Simulation summary

monoclinic La2W2O9 [P21/c]; r2SCAN+U; high-frequency relative permittivity 4.66; wavenumber of the lowest optical phonon at the Γ point 53 cm-1; max. Gamma-point phonon frequency (incl. LO/TO splitting) 887 cm-1; frequency of the softest polar mode 70 cm-1; static birefringence 2.28
Ca2SnO4 [Pbam]; r2SCANh; high-frequency relative permittivity 3.51; wavenumber of the lowest optical phonon at the Γ point 109 cm-1; max. Gamma-point phonon frequency (incl. LO/TO splitting) 669 cm-1
tetragonal Cu2BeGeS4 [I-42m]; HSE06; high-frequency relative permittivity 6.40; wavenumber of the lowest optical phonon at the Γ point 102 cm-1; max. Gamma-point phonon frequency (incl. LO/TO splitting) 578 cm-1
ZrSnO4 [Cmmm]; PBE0; high-frequency relative permittivity 4.05; wavenumber of the lowest optical phonon at the Γ point 134 cm-1; max. Gamma-point phonon frequency (incl. LO/TO splitting) 777 cm-1
BaO2 [Pa-3]; r2SCAN; high-frequency relative permittivity 3.25; wavenumber of the softest optical phonon -24 cm-1; max. Gamma-point phonon frequency (incl. LO/TO splitting) 873 cm-1
orthorhombic LiMnVO4 [Cmcm]; HSE06, on the structure from r2SCAN+U; high-frequency relative permittivity 3.99
Cs3Er5P6S24 [Cc]; HSEsol; high-frequency relative permittivity 4.06
monoclinic PbTaF7 [P21/m]; r2SCAN0; high-frequency relative permittivity 2.65; wavenumber of the lowest optical phonon at the Γ point 30 cm-1; max. Gamma-point phonon frequency (incl. LO/TO splitting) 681 cm-1
tetragonal KInTe2 [I4/mcm]; HSE06; high-frequency relative permittivity 6.30; wavenumber of the lowest optical phonon at the Γ point 52 cm-1; max. Gamma-point phonon frequency (incl. LO/TO splitting) 189 cm-1
chalcopyrite CdSnP2; HSEsol; high-frequency relative permittivity 9.82; wavenumber of the lowest optical phonon at the Γ point 62 cm-1; max. Gamma-point phonon frequency (incl. LO/TO splitting) 371 cm-1 [experiment: electronic permittivity 10 (chalcopyrite, 300 K, unpolarized, infrared)]
tetragonal ordered AlSb0.5P0.5 [I-42d]; r2SCAN; high-frequency relative permittivity 9.06; wavenumber of the lowest optical phonon at the Γ point 91 cm-1; max. Gamma-point phonon frequency (incl. LO/TO splitting) 448 cm-1; frequency of the softest polar mode 299 cm-1; static birefringence 0.0174
tetragonal Rb3PtO4 [I4/mmm]; HSE06, on the structure from r2SCAN; high-frequency relative permittivity 3.98
tetragonal AgGaSnS4 [I-4]; r2SCANh; high-frequency relative permittivity 5.57; wavenumber of the lowest optical phonon at the Γ point 56 cm-1; max. Gamma-point phonon frequency (incl. LO/TO splitting) 386 cm-1
orthorhombic MgCd2S3 [Cmc21]; r2SCANh; high-frequency relative permittivity 4.57; wavenumber of the lowest optical phonon at the Γ point 50 cm-1; max. Gamma-point phonon frequency (incl. LO/TO splitting) 381 cm-1
CuZn2AlTe4 [I-42m]; r2SCANh; high-frequency relative permittivity 7.61; wavenumber of the lowest optical phonon at the Γ point 60 cm-1; max. Gamma-point phonon frequency (incl. LO/TO splitting) 322 cm-1
Ge8Se7S [P-1]; r2SCAN; high-frequency relative permittivity 12.39
tetragonal Ag2MnSiS4 [I-4]; HSE06, on the structure from r2SCAN; high-frequency relative permittivity 5.36
monoclinic Mn2Ti3O8 [C2/m]; HSE06, on the structure from r2SCAN+U; high-frequency relative permittivity 4.71
α-SmB3O6; HSE06; high-frequency relative permittivity 3.03; wavenumber of the lowest optical phonon at the Γ point 95 cm-1; max. Gamma-point phonon frequency (incl. LO/TO splitting) 1590 cm-1
orthorhombic Sr2Ga2O5 [Pbca]; r2SCANh; high-frequency relative permittivity 3.23; wavenumber of the lowest optical phonon at the Γ point 54 cm-1; max. Gamma-point phonon frequency (incl. LO/TO splitting) 769 cm-1
trigonal Sr4Ta2O9 [P-3c1]; r2SCAN; high-frequency relative permittivity 3.56; wavenumber of the lowest optical phonon at the Γ point 52 cm-1; max. Gamma-point phonon frequency (incl. LO/TO splitting) 755 cm-1
ZnSc2O4 [Fd-3m]; r2SCAN; high-frequency relative permittivity 4.15; wavenumber of the lowest optical phonon at the Γ point 117 cm-1; max. Gamma-point phonon frequency (incl. LO/TO splitting) 674 cm-1; average frequency of the IR-active modes 303 cm-1; smallest principal static dielectric constant 15.5
2H-CuAlO2 [P63/mmc]; r2SCAN0; high-frequency relative permittivity 4.37; wavenumber of the lowest optical phonon at the Γ point 70 cm-1; max. Gamma-point phonon frequency (incl. LO/TO splitting) 917 cm-1 [experiment: CuAlO2 (R-3m): electronic permittivity 3.6 (single crystal, along c, refractive index from interference fringes)]
hexagonal Ni2Mo3O8 [P63mc]; HSE06, on the structure from r2SCAN+U; high-frequency relative permittivity 5.92
orthorhombic SrGd2O4 [Pnma]; HSE06, on the structure from r2SCAN; high-frequency relative permittivity 3.86
spinel MnFe2O4; HSE06, on the structure from r2SCAN+U; high-frequency relative permittivity 5.33
Mg2CdS3 [Cmc21]; r2SCAN; high-frequency relative permittivity 4.23; wavenumber of the lowest optical phonon at the Γ point 60 cm-1; max. Gamma-point phonon frequency (incl. LO/TO splitting) 409 cm-1; average frequency of the IR-active modes 228 cm-1
Al2Si2O7 [C2/c]; r2SCAN; high-frequency relative permittivity 2.71; wavenumber of the softest optical phonon 131 cm-1; max. Gamma-point phonon frequency (incl. LO/TO splitting) 1181 cm-1
orthorhombic Tb3GaO6 [Cmc21]; r2SCANh; high-frequency relative permittivity 3.75; wavenumber of the lowest optical phonon at the Γ point 76 cm-1; max. Gamma-point phonon frequency (incl. LO/TO splitting) 695 cm-1
orthorhombic InCl2 [Pnna]; r2SCANh; high-frequency relative permittivity 3.20; wavenumber of the lowest optical phonon at the Γ point 16 cm-1; max. Gamma-point phonon frequency (incl. LO/TO splitting) 349 cm-1
monoclinic Ag2HgSiSeS3 [Pc]; r2SCANh; high-frequency relative permittivity 6.44; wavenumber of the lowest optical phonon at the Γ point 24 cm-1; max. Gamma-point phonon frequency (incl. LO/TO splitting) 532 cm-1
monoclinic Mn5O8 [C2/m]; HSE06, on the structure from r2SCAN; high-frequency relative permittivity 6.09